DFT results

Task: estimate the r2SCAN+U result for Cr3(BO3)2 (C2/m).
Answer: largest atomic moment 2.93 μB, magnetisation 0.00 T and lead of parallel spins over the best other order -167 meV per magnetic atom

Q: What does r2SCAN+rVV10 give for NiVO3 (P-1)?
A: The largest atomic moment is 1.54 μB, the magnetisation is 0.00 T and the lead of parallel spins over the best other order is -54 meV per magnetic atom.

Task: estimate the HSE result for rhombohedral BaCaTc2O6 (R32).
Answer: largest atomic moment 1.60 μB, magnetisation 0.00 T and lead of parallel spins over the best other order -292 meV per magnetic atom

Q: What does r²SCAN give for rhombohedral GdYN2 (R-3m) (remark: the magnetic order is undecided)?
A: The largest atomic moment is 6.92 μB, the magnetisation is 1.36 T, the size of the spin polarisation at Fermi level is 100 % and the lead of parallel spins over the best other order is 0.0 meV per magnetic atom.

Q: What does r2SCAN+rVV10 give for tetragonal SrCaCu2O4 (P4/mmm)?
A: The largest atomic moment is 0.46 μB, the magnetisation is 0.00 T and the lead of parallel spins over the best other order is -33 meV per magnetic atom.

Task: estimate the r²SCAN result for Bi4Mn2Fe2O11 (P1).
Answer: largest atomic moment 3.89 μB, magnetisation 0.00 T and lead of parallel spins over the best other order -184 meV per magnetic atom

Q: What does r²SCAN give for trigonal GdMg2N2 (P-3m1)?
A: The largest atomic moment is 7.18 μB, the magnetisation is 1.35 T, the size of the spin polarisation at Fermi level is 4 % and the lead of parallel spins over the best other order is 10 meV per magnetic atom.

Task: estimate the r2SCAN+U result for triclinic Tl2Ti2F9 (P1).
Answer: largest atomic moment 0.65 μB, magnetisation 0.05 T and lead of parallel spins over the best other order 1 meV per magnetic atom

Q: What does r²SCAN give for tetragonal Rb3La2Ir2O12 (P-4m2)?
A: The largest atomic moment is 0.50 μB, the magnetisation is 0.00 T, the size of the spin polarisation at Fermi level is 0.0 % and the lead of parallel spins over the best other order is -3 meV per magnetic atom.

Q: What does r2SCAN+U give for AlV2O4 (I41md)?
A: The largest atomic moment is 1.82 μB, the magnetisation is 0.00 T and the lead of parallel spins over the best other order is -193 meV per magnetic atom.

Q: What does HSE give for tetragonal MnCuP (P4_222)?
A: The largest atomic moment is 4.09 μB and the magnetisation is 0.00 T.

Q: What does r²SCAN give for Ca2MgMn2As2O2 (I4/mmm)?
A: The largest atomic moment is 3.82 μB, the magnetisation is 0.00 T and the lead of parallel spins over the best other order is -530 meV per magnetic atom.

Q: What does r²SCAN give for orthorhombic cobalt(II,III) oxide (Imma)?
A: The largest atomic moment is 2.30 μB, the magnetisation is 0.00 T and the lead of parallel spins over the best other order is -16 meV per magnetic atom.
In experiments on Co3O4 (normal spinel, Fd-3m), the ordered moment is 3.02 μB (for Co).

Q: What does r2SCAN+U give for triclinic Ba3MnO4 (P-1)?
A: The largest atomic moment is 3.83 μB, the magnetisation is 0.00 T and the lead of parallel spins over the best other order is -102 meV per magnetic atom.

Task: estimate the r2SCAN+U result for orthorhombic NiCoMnF6 (Cmmm).
Answer: largest atomic moment 4.25 μB, magnetisation 0.11 T and lead of parallel spins over the best other order -22 meV per magnetic atom

Task: estimate the r²SCAN result for cubic CaSm3C (Pm-3m) (remark: 4f moments left out).
Answer: largest atomic moment 0.13 μB, magnetisation 0.08 T and size of the spin polarisation at Fermi level 43 %